Calculated properties

Compound & Space group & System & Functional & Remark & Result & measured \\
\hline
NbIr$_2$(114) surface & I4$_1$/amd & - & r2SCAN meta-GGA & - & workfunction 4.73 eV & - \\
InGa$_2$AlO$_6$ & P$\bar{1}$ & - & HSE06 hybrid DFT & - & calculated energy band gap 4.17 eV & - \\
ditellurium pentoxide (Te$_2$O$_5$) & P2$_1$ & - & r2SCAN meta-GGA & - & mass per unit volume 5.58 g/cm³; energy above the lowest-energy combination of other phases -7 meV per atom; cohesive energy E$_c$ 3.68 eV/atom & density 5.69 g/cm³ \\
Hf$_3$Co(010) surface & Cmcm & - & r2SCAN meta-GGA & - & workfunction 3.94 eV & - \\
Y3AlO6 & Cmc21 & - & HSE06 hybrid DFT & - & calculated minimum vertical gap between the valence and conduction bands 6.22 eV & - \\
TiAuAl & P6$_3$/mmc & - & r2SCAN+rVV10 & - & bulk modulus K 142 GPa & - \\
InGa$_2$P$_3$ & Cc & - & r2SCAN meta-GGA & - & elastic shear modulus 48 GPa; Young's modulus E 120 GPa & - \\
Ca$_3$Mg$_7$Pd$_4$ & C2/m & - & r2SCAN+rVV10 & - & formation energy per atom -0.46 eV/atom & - \\
barium cerate (BaCeO$_3$) & Pm$\bar{3}$m & - & HSE06 hybrid DFT & - & calculated minimum vertical gap between the valence and conduction bands 4.52 eV & BaCeO3 (Pnma): optical gap 4.1 eV (at an unstated temperature, by optical absorption spectroscopy) \\
Na$_3$In$_2$Sb$_3$ & Cmcm & - & r2SCAN+rVV10 & - & weighted surface energy γ̄ (Wulff shape) 0.35 J m-2; proportion of the equilibrium particle surface occupied by the dominant facet type 31 %; Wulff shape flatness 1.979; elongation of the Wulff shape 1.18; equilibrium crystal shape (ECS) sphericity Ψ 0.85; E$_f$ of a 5 nm nanoparticle -0.292 eV/atom & - \\
gallium telluride (GaTe) & R3m & (11$\bar{2}$0) slab & r2SCAN+rVV10 & - & surface energy per unit area 0.70 J m-2 & - \\
Ba2ZnO3 & C2/c & - & NEVPT2 & - & position of the ⁴A_2(⁴F) → ⁴T_1(⁴F) band of Co²⁺ 0.948 eV; Co²⁺ ⁴A_2 → ⁴T_1(P) transition energy 2.51 eV & - \\
CaCuO2 & P4/mmm & - & r2SCAN+rVV10 & - & cell volume per atom 11.5 Å^3/atom & - \\
SmPtGa$_4$ & Cmcm & - & r2SCAN meta-GGA & - & formation energy per atom -0.73 eV/atom & - \\
Sc2TeO6 & P321 & - & r2SCAN+rVV10 & - & magnetic moment 0.00 Bohr magnetons per atom & - \\
UPt$_2$Ga & Pnma & neutral U monovacancy, U-rich & r2SCAN meta-GGA & - & ΔE$_f$ 3.01 eV & - \\
LiMgSb & F$\bar{4}$3m & - & r2SCAN meta-GGA & - & bulk modulus K 42 GPa & - \\
GaSiO$_3$ & P4$_3$2$_1$2 & - & r2SCAN meta-GGA & - & formation energy per atom -2.35 eV/atom & - \\
Sc$_3$Cu$_2$Ga & P4/mmm & - & r2SCAN meta-GGA & - & formation energy per atom -0.41 eV/atom & - \\
Sr2V3O9 & Cc & (111) surface & r2SCAN+U+rVV10 & may be polar & surface energy per unit area 0.89 J m-2 & - \\
gallium(III) telluride (Ga$_2$Te$_3$) & Cc & (010) slab & r2SCAN meta-GGA & on (010), C next to Ga, H to Ga and Te & DFT-r2SCAN reaction barrier for CH$_4$ dissociation from the adsorbed molecular precursor 1.71 eV; activation barrier E$_a$ for dissociative adsorption of CH$_4$(g) calculated with the r2SCAN functional 1.611 eV; transition-state (TS) energy for CH$_4$ splitting at the r2SCAN level 1.61 eV & - \\
PtC$_8$S$_4$F$_{12}$ & P2$_1$/c & - & r2SCAN+rVV10 & - & mass per unit volume 3.06 g/cm³; energy above the lowest-energy combination of other phases 162 meV per atom; cohesive energy E$_c$ 4.74 eV/atom & - \\
CoPd$_2$Te$_2$(010) surface & Ibam & - & BEEF-vdW, on RPBE's structures & - & E$_{ads}$(H) from BEEF-vdW 0.49 eV; E$_{ads}$(S) from BEEF-vdW 0.78 eV; hydrogen adsorption energy minus sulfur adsorption energy with the BEEF-vdW functional -0.29 eV & - \\
Ce$_3$CuSi$_2$ & Pnma & - & r2SCAN meta-GGA & the magnetic order is undecided & magnetic moment 0.27 Bohr magnetons per atom & - \\
beta-K2SO4-type barium orthosilicate & - & - & DD-r2SCANH with spin-orbit coupling & - & calculated energy band gap 7.96 eV & - \\
La$_2$(CN$_2$)$_3$ & C2/m & - & DD-r2SCANH with spin-orbit coupling & - & bandgap difference (lowest direct − fundamental, DD-r2SCANH) 0.04 eV & - \\
LaNi$_4$Al & Cmmm & - & r2SCAN meta-GGA & - & average energy of a set of vacancies 1.42 eV & - \\
Hf5MoN6 & C2/m & dilute Cd solute & r2SCAN meta-GGA & - & solution energy of Cd relative to its pure element 1.31 eV; solution enthalpy ΔH$_{sol}$ of Cd at the solid solubility limit 1.31 eV; change in crystal volume on incorporating a single cadmium impurity 3.1 Å3 & - \\
Bi$_2$In$_3$S$_7$ & Cmc2$_1$ & neutral In monovacancy, In-rich & r2SCAN+rVV10 & - & ΔE$_f$ -0.56 eV & - \\
Mg$_5$Rh$_3$ & P4/mmm & - & r2SCAN+rVV10 & - & bulk modulus K 83 GPa & - \\
Nb$_3$Si$_2$(221) surface & P4/mbm & - & r2SCAN meta-GGA & - & workfunction 4.29 eV & - \\
ordered In$_{0.125}$Ga$_{0.875}$N & Cm & - & r2SCAN meta-GGA & - & formation energy per atom -0.54 eV/atom & - \\